Simulation summary

formula & space group & experiment & functional & result \\
\hline
SnMgSrSe$_4$ & Fdd2 & SnMgSrSe4 (orthorhombic): band gap 1.8 eV & HSE06, corrected for spin-orbit coupling & computed bandgap 2.8 eV \\
D022 NbAl3 & I4/mmm & - & revPBE+D3 & heat of formation -0.4 eV atom⁻¹ \\
Bi$_2$Ba$_3$TeO$_9$ & P$\bar{3}$c1 & volume 16.41 Å³/atom (diffraction) & rVV10 & volume 17 A^3/atom \\
Sr$_2$Si$_5$N$_8$ & Pmn2$_1$ & - & r2SCAN+D3 & volume 12 A^3/atom \\